With mBJ, we obtain for BaAgPTe4 (I-4, no. 82) a calculated band gap of 0.99 eV. Calculations on RbKNaAs (P6_3mc, no. 186) with PBEsol yield a calculated band gap of 0.16 eV. With LDA, we obtain for SiSn (I-4m2) a calculated band gap of 0.00 eV. With r²SCAN, we obtain for Mg3W2N6 (I4/mmm, no. 139) a calculated band gap of 0.00 eV. Calculations on Sn4SSe3 (C2/m, no. 12) (-2.4% strain along the [001] axis, no transverse cell relaxation) with optB86b-vdW yield a calculated band gap of 0.00 eV. In experiments on unstrained Sn4SSe3 (alloy, Pnma), the band gap is 0.94 eV (300 K). Calculations on Cu2ZnSiSe4 (Pmn21) with SCAN+rVV10 yield a calculated band gap of 0.83 eV. In experiments on it, the band gap is 2.2 eV (wurtz-stannite, indirect, E parallel to c, extrapolated to 0 K). With r2SCAN+rVV10, we obtain for tin dichloride (Fm-3m, no. 225) a calculated band gap of 2.92 eV. Experiment gives SnCl2 (Pnma) a band gap of 3.9 eV (300 K, diffuse reflectance). Calculations on NiSeBr (C2/m, no. 12) with rev-vdW-DF2 yield a calculated band gap of 0.00 eV. Calculations on YTiZr6 (P-6m2, no. 187) (keeping the ScTiZr6 lattice) with r²SCAN yield a calculated band gap of 0.00 eV. With WC, we obtain for La4AgSe7 (C2/m, no. 12) a calculated band gap of 0.00 eV. With HSE06, we obtain for CaPbSn2Te4 (Cmmm, no. 65) a calculated band gap of 0.49 eV. Calculations on Sc2LiAgS4 (Ima2, no. 46) with r²SCAN yield a calculated band gap of 1.14 eV.